{"compound": "spinel MgSc2Se4", "space_group": "Fd-3m", "method": "r²SCAN", "calculated band-gap energy [eV]": 1.52, "experimental value": "band gap = 2.3 eV (powder, optical absorption)"}
{"compound": "MgMnBr4", "system": "sheet", "method": "HSE03", "calculated band-gap energy [eV]": 4.10}
{"compound": "Cd3SnO4", "space_group": "P3m1, #156", "method": "LAK", "calculated band-gap energy [eV]": 0.00}
{"compound": "In4CdMgO8", "space_group": "F-43m, #216", "system": "ε_[110] = -3%, uniaxial", "method": "GGA-PBEsol", "calculated band-gap energy [eV]": 1.35}
{"compound": "VS2", "space_group": "P6_3mc, #186", "method": "LDA", "calculated band-gap energy [eV]": 0.00}
{"compound": "Au4BeS6", "space_group": "R-3m, #166", "method": "GGA-PBE", "calculated band-gap energy [eV]": 0.00}
{"compound": "Ga2Se3", "space_group": "P6_122, #178", "method": "HSE06@PBE", "calculated band-gap energy [eV]": 2.08, "experimental value": "Ga2Se3 (phase not stated): band gap = 2.0 eV"}
{"compound": "SnHfSO", "space_group": "P3m1, #156", "method": "HSE06", "calculated band-gap energy [eV]": 0.00}
{"compound": "Al2AsSb", "space_group": "P-4m2, #115", "method": "revPBE", "calculated band-gap energy [eV]": 0.79}
{"compound": "GaSbSeTe2", "space_group": "C2/m, #12", "method": "PBE+D3(BJ)", "calculated band-gap energy [eV]": 0.00}
{"compound": "Pb2Se2VO8Cl", "space_group": "P2_1, #4", "system": "pressurized to 2 GPa", "method": "LDA", "calculated band-gap energy [eV]": 1.11, "experimental value": "Pb2Se2VO8Cl (monoclinic) at ambient pressure: band gap = 2.41 eV"}
{"compound": "Sc4GaN5", "space_group": "I4/m, #87", "method": "HSE06", "calculated band-gap energy [eV]": 1.61}
{"compound": "CuAu2Co", "space_group": "C2/m, #12", "system": "sheared by +2.25% between the [100] and [010] axes", "method": "GGA-PBEsol", "calculated band-gap energy [eV]": 0.00}
{"compound": "Sn3HfS8", "space_group": "I-42m, #121", "method": "GGA-PBE", "calculated band-gap energy [eV]": 0.00}
{"compound": "GeSi2O6", "space_group": "C222, #21", "system": "ε_biax = -1.5% in the (001) plane", "method": "HSE06@PBE", "calculated band-gap energy [eV]": 6.56}
{"compound": "InP", "space_group": "R-3m, #166", "method": "HSE06@PBE", "calculated band-gap energy [eV]": 1.10, "experimental value": "InP (zinc blende, F-43m): band gap = 1.34 eV (300 K)"}
{"compound": "low cristobalite (SiO2)", "method": "WC", "calculated band-gap energy [eV]": 5.63, "experimental value": "SiO2 (phase not stated): band gap = 9.0 eV (300 K)"}
{"compound": "FeB-type TiSi", "space_group": "Pnma, #62", "system": "ε_[001] = +2%, uniaxial", "method": "WC", "calculated band-gap energy [eV]": 0.00, "experimental value": "unstrained TiSi (Pnma): band gap = 0 eV (metallic, no gap)"}
{"compound": "Bi2Te2Se", "system": "sheet, +1.6% biaxial strain in its plane", "method": "PBE0@PBE", "calculated band-gap energy [eV]": 1.79}
{"compound": "HfSSe", "space_group": "P3m1, #156", "system": "P3m1-ordered, unlike-pair fraction 50%", "method": "HSE06@PBE", "calculated band-gap energy [eV]": 1.35}
{"compound": "SiGe", "space_group": "Pmma, #51", "system": "ε_biax = -1% in the (100) plane", "method": "HSEsol", "calculated band-gap energy [eV]": 0.90, "experimental value": "Si0.5Ge0.5 (alloy, amorphous): optical gap = 1.43 eV (film, hydrogenated a-Si,Ge:H, about 50 at.% Ge, magnetron sputtered, Tauc plot)"}
{"compound": "In3Al2GaSe6", "system": "sheet, +0.75% biaxial strain in its plane", "method": "PBE0@PBE", "calculated band-gap energy [eV]": 3.27}
{"compound": "LaScSi2O7", "space_group": "C2, #5", "method": "r2SCAN0", "calculated band-gap energy [eV]": 7.80}
{"compound": "MoSeTe", "space_group": "P6_3mc, #186", "system": "+1.5% biaxial strain in (0001), no Poisson relaxation", "method": "HSE06@PBE", "calculated band-gap energy [eV]": 1.03}
{"compound": "MnBaSb2", "space_group": "I4/mmm, #139", "method": "SCAN", "remark": "not the ground state", "calculated band-gap energy [eV]": 0.00}
{"compound": "Hf2CSi", "space_group": "R-3m, #166", "system": "using the Ta2CSi cell parameters", "method": "GGA-PBE", "calculated band-gap energy [eV]": 0.00}
{"compound": "ZnCd5S3Se3", "space_group": "P3m1, #156", "system": "ε_biax = -1% in the (0001) plane", "method": "HSE06@PBE", "calculated band-gap energy [eV]": 1.45}
{"compound": "β-GaSe", "system": "ε_biax = -0.75% in the (0001) plane", "method": "PBE+D3(BJ)", "calculated band-gap energy [eV]": 1.02, "experimental value": "unstrained GaSe (P63/mmc): band gap = 2.0 eV"}
{"compound": "As2TaNbO8", "space_group": "Pm", "method": "HSE06@PBE", "calculated band-gap energy [eV]": 3.29}
{"compound": "Ru2NbZrSi2", "space_group": "Pm, #6", "method": "revTPSS", "calculated band-gap energy [eV]": 0.00}
{"compound": "ZrTiCa2O6", "space_group": "P4/mmm, #123", "system": "pressurized to 4 GPa", "method": "mBJ", "calculated band-gap energy [eV]": 3.46}
{"compound": "β-Li3AsO4", "method": "HSEsol", "calculated band-gap energy [eV]": 6.31}